Simulation summary

double perovskite La$_2$MgGeO$_6$; r2SCAN meta-GGA; r2SCAN phonon thermal conductivity in the a direction at room temperature from Boltzmann transport theory 2.73 W m-1 K-1; lattice thermal conductivity along the b axis at room temperature (BTE, r2SCAN) 2.73 W m-1 K-1; lattice thermal conductivity along the c axis at room temperature (BTE, r2SCAN) 3.80 W m-1 K-1; mean free path above which phonons carry half of the heat at room temperature (Boltzmann transport, r²SCAN) 6.4 nm; isotropic average of the lattice thermal conductivity tensor at room temperature without isotopic disorder (phonon Boltzmann equation, r2SCAN meta-GGA) 3.12 W m-1 K-1; Γ$_{4ph}$/Γ$_{total}$ of heat-carrying phonons at room temperature (r2SCAN, BTE) 16.7 %
AgHf$_4$N$_3$ [#166], (01$\bar{1}$5) surface plane; r2SCAN meta-GGA; workfunction 3.24 eV
CuInSiS$_4$ [#82]; r2SCAN+rVV10; magnetic moment 0.00 μB/atom
MgCu2Si [Fm-3m]; r2SCAN meta-GGA; magnetic moment 0.00 μB/atom
Ta$_6$MoFe [#139]; r2SCAN, with independent particles; imaginary part of the film's refractive index at 193 nm 2.99; film n at 193 nm 1.60
Zr$_2$Zn [#139], (211) surface plane; r2SCAN+rVV10; workfunction 3.81 eV
IrV$_3$O$_9$ [#15]; r2SCAN meta-GGA; V/N 15.4 Å³ per atom
Tl$_2$BaO$_2$ [#166]; the Bethe-Salpeter equation for an X-ray absorption spectrum (on r2SCAN's bands); X-ray absorption cross section at the first maximum of the oxygen K edge from the Bethe–Salpeter equation 2.49 Mb
BaBi$_2$O$_6$ [#162]; r2SCAN meta-GGA; magnetic moment 0.00 μB/atom
Y$_2$Te$_4$O$_{11}$ [#15]; r2SCANh; formation energy -1.99 eV atom⁻¹
franklinite (ZFO); r2SCAN+U; V/N 10.8 Å³ per atom [observed: volume = 10.74 Å³/atom (diffraction)]
VCu [P4/nmm]; r2SCAN meta-GGA; crystallographic density D$_x$ 7.53 g/cm3; E$_{compound}$ − E$_{competing}$ phases 73 meV/atom; crystal binding energy relative to isolated atoms 4.21 eV atom⁻¹; density of states at the Fermi energy 0.62 per eV per atom